Calculations on wurtzite InSb (P63mc) with r2SCAN+rVV10 yield a V/N of 34.8 Å³ per atom. As measured, InSb (F-43m) has a volume of 33.98 Å³/atom (diffraction).
With SevenNet-0 (machine-learned potential), we obtain for Si3Ge2Sn (P3m1) (-1.2% biaxial strain in the (10-10) plane) an E_strain of 2.226 meV atom⁻¹ and an average in-plane stress (tensile positive) of -1.272 GPa.
Calculations on ordered ZnS0.75Se0.25 (P3m1) (-2% biaxial strain in the (0001) plane) with Stillinger-Weber (force field) yield an E_strain of 6.867 meV atom⁻¹ and an average in-plane stress (tensile positive) of -2.855 GPa.
Calculations on ScCdInO4 (R3m) (+2.4% biaxial strain in the (0001) plane) with LDA yield a calculated min. direct gap of 1.209 eV.
With PBEsol, we obtain for Y2Ni8GaAl (Cmmm) (+0.5% biaxial strain in the (010) plane) a lattice parameter along the a axis of 4.956 Å, a unit cell dimension b of 8.319 Å, a lattice parameter c of 7.971 Å, a density of 7.520 g cm⁻³, an average nearest-neighbor distance of 2.481 Å and a minimum first-shell distance around Al of 2.421 Å.
Calculations on Li6CoSb2 (P-62m) with LDA (remark: doubtful) yield a N(E) within ~0.2 eV of EF of 0.611 states/eV per atom.
With PBEsol, we obtain for AuCr2GaO4 (C2/m) (+2% biaxial strain in the (001) plane) (remark: not the ground state) a longest O bond length in the first coordination shell of 2.193 Å and an ε⊥ (normal to the (001) plane) of -2.122 %.
Calculations on thallium gallium telluride (I4/mcm) (-3% uniaxial strain along [001]) with HSE06@PBE yield a calculated min. direct gap of 0.561 eV.
With SCAN, we obtain for TiCu (P-6m2) (at 7.5 GPa) a calculated band-gap energy of 0.00 eV.
Calculations on TiV2N3 (I4/mmm) with PBEsol yield an elastic tensor component C33 of 593.3 GPa, an elastic tensor component C44 of 118.5 GPa, an isotropic Poisson ratio (VRH) of 0.275, a longitudinal wave speed cL in a polycrystal of 9.462 km/s, a transverse sound velocity vt of the polycrystalline aggregate of 5.269 km/s and a θD from the mean sound velocity of 847.4 K.
With PBEsol, we obtain for TiNi4As2 (P4_2/mnm) (+3% uniaxial strain along [110]) a V/N of 12.6 Å³ per atom.
With HSE06, we obtain for Ba3ZrTi2O9 (P4mm) (at 15 GPa) a calculated band-gap energy of 3.35 eV.
With PBE, we obtain for WTiO4 (Cmmm) (at 8 GPa) a N(E) within ~0.2 eV of EF of 0.568 states/eV per atom.
With PBE, we obtain for CdZnSSe (P3m1) (+3.38% shear strain between [0001] and [11-20]) an E_strain of 1.570 meV atom⁻¹ and a shear stress of 0.599 GPa.
With PBEsol, we obtain for ordered ZnS0.2Se0.8 (R3m) (+1% biaxial strain in the (0001) plane) an effective mass of electrons of 0.10 m_e.
Calculations on MgHgSe2 (P3m1) with HSE06@PBE yield a calculated band-gap energy of 0.98 eV.